DFT results

V2NbCo3 (P4/mmm) by HSEsol (remark: doubtful: it relaxed to a cell whose proportions differ from the given one's by over 8%) => volume 12.7 Å³/atom
Ga2As2Se3Te3 (P2/m) by r²SCAN+D3(BJ) => volume 24.9 Å³/atom
ThS (Fm-3m) by r²SCAN => volume 23.4 Å³/atom [experimental value: volume = 22.80 Å³/atom (diffraction)]
Ti4CoAl3 (Cm) by PBEsol => volume 15.1 Å³/atom
Ga5AlN3As3 (P3m1), +2.4% biaxial strain in the (0001) plane by PET-MAD-S 1.6 (machine-learned potential) => volume 17.1 Å³/atom
Nb2MoAl12 (Cm), +1% uniaxial strain along [010] by PBEsol => volume 16.6 Å³/atom
In4Sn4BiSb3 (P3m1) by PET-MAD-S 1.6 (machine-learned potential) => volume 30.1 Å³/atom
LaCoSb (I41md) by LDA => volume 22.4 Å³/atom
C7H7NO3S (P-1) by r²SCAN+D3(BJ) => volume 9.7 Å³/atom [experimental value: volume = 10.10 Å³/atom (120 K, diffraction)]
Re3P (I-4) by r²SCAN => volume 13.9 Å³/atom
Zr2Co2Li (Immm), -1% uniaxial strain along [010] by MS2 => volume 15.2 Å³/atom
BaAgPO4 (P-421m) by vdW-DF-C09 (remark: doubtful: it relaxed to a cell whose proportions differ from the given one's by over 8%) => volume 17.8 Å³/atom
CuScSeTe (R3m) by PBEsol => volume 26.2 Å³/atom
Po3Sb2 (R-3m) by r²SCAN+D3(BJ) => volume 34.4 Å³/atom
MnPd4CuGa2 (P4/mmm), at 1.5 GPa by PBEsol => volume 13.7 Å³/atom
Ti3Mg (Pm-3m) by MACE-MPA-0 (machine-learned potential) => volume 17.9 Å³/atom